Computed values

## MgCu2-type LaAl2
rVV10 results
polycrystalline shear modulus G: 47.1 GPa
aggregate Young's modulus: 115 GPa
isotropic Poisson's ratio: 0.221
single-crystal elastic constant C11: 141 GPa
single-crystal elastic constant C12: 32.2 GPa
single-crystal elastic constant C13: 32.2 GPa
experiment: C11 = 144 GPa

## Mn3Al2Si3O12 garnet
DFT (LDA) results
spin moment at the Mn site: 4.17 μB

## Ba2BiFeS5 in No. 62
DFT-PBEsol results
spin moment at the Fe site: 3.13 μB
experiment: ordered moment = 3.78 μB (orthorhombic Pnma, for Fe, neutron powder diffraction)

## In6S7 in P21/m
HSE06+D3 results
calculated band gap: 0.63 eV
experiment: band gap = 0.64 eV (single crystal, electrical conductivity and Hall coefficient against temperature)

## LaRh in No. 63
PBE+D3 results
cell volume per atom: 22.8 Å3/atom

## orthorhombic perovskite CaZrO3
r²SCAN+D3 results
bulk modulus B_0: 167 GPa
experiment: bulk modulus = 154 GPa (GdFeO3-type perovskite, isothermal, from high-pressure compression)

## V2AlC MAX phase in No. 194
DFT-r2SCAN results
longitudinal acoustic velocity (v_L): 8.65 km/s
θ_D: 762 K
experiment: longitudinal speed of sound = 7.989 km/s (polycrystal, ultrasonic speeds of sound), Debye temperature = 696 K (polycrystal, from elastic constants, ultrasonic speeds of sound)

## Nd3Ni13B2 in No. 191
B3LYP results
θ_D: 368 K
experiment: Debye temperature = 285.9 K (from data over 0.3-300 K)

## NiPS3 in No. 12
DFT-PBEsol results
length of lattice vector a: 5.728 Å
unit-cell edge length b: 9.919 Å
cell parameter along the c axis: 6.649 Å
crystallographic angle β: 106.29 deg
experiment: a = 5.811, b = 10.089, c = 6.628 Å (monoclinic layered, on the paper's own axes)

## Tl6SeI4 in No. 128, geometry from r2SCAN plus rVV10 nonlocal correlation
G0W0 from PBE results
calculated band gap: 2.29 eV
experiment: band gap = 1.86 eV (tetragonal, direct)

## OsSe2 in No. 205
vdW-DF3-opt2 results
length of lattice vector a: 5.988 Å
experiment: a = 5.94 Å (C2 (pyrite type), diffraction)

## Magnéli phase V5O9
vdW-DF-cx results
cell volume per atom: 9.9 Å3/atom
experiment: volume = 10.09 Å³/atom (diffraction)

## K3Cr2P3S12 in P21/c
rev-vdW-DF2 results
remark: it relaxed far from the starting structure
cell volume per atom: 25.7 Å3/atom
experiment: volume = 25.68 Å³/atom (diffraction)

## Tl3VS4 in No. 217
DFT (LDA) results
formation energy from the elements: -0.57 eV per atom

## Na6Si3OS8 in No. 14, single point on the r2SCAN geometry
r²SCAN0 results
calculated smallest direct band-gap energy E_g,dir: 5.72 eV

## B2 CoAl
rev-vdW-DF2 results
spin moment at the Co site: 0.00 μB